formula, symmetry, theory, result, experiment
Cr2VO5, Cc, r2SCAN+U, density 4.87 g/cm³; energy above competing phases 21 meV/atom, -
HgSiI2F6, P-1, DFT-r2SCAN, net magnetic moment 0.0 μB per atom, -
Cd2Au2S3, F222, DFT-r2SCAN, density 6.93 g/cm³; energy above competing phases 82 meV/atom; cohesive energy 2.98 eV/atom, -
NaNiO2, Pna21, DFT-HSE06, net magnetic moment 0.0 μB per atom, -
InGaS3, Pnnm, DFT-HSE06, computed band gap 2.7 eV, InGaS3 (P61): band gap = 2.73 eV (imaging spectroscopic ellipsometry)
Sr5Ti3Si16N28, P-43m, DFT-r2SCAN, net magnetic moment 0.0 μB per atom, -
CuSiO3, Amm2, r2SCAN+U+rVV10, computed band gap 2.8 eV, "CuSiO3 (dehydrated dioptase, R-3): band gap = 3.52 eV (powder, 300 K, UV-VIS reflectance)"
Pd3TiO5, Cmmm, DFT-HSE06, volume 12 Å³ per atom, -